Computed values

Ta2HfC3 [Immm] was studied in MACE-MPA-0 (machine-learned potential), where its bulk modulus equals 351 GPa.

PbSnO3 [C2/m] was studied in HSE06, where its calculated smallest direct gap equals 3.111 eV. Experimentally, PbSnO3 (Fd-3m) has a band gap of 2.8 eV (powder, UV-vis diffuse reflectance).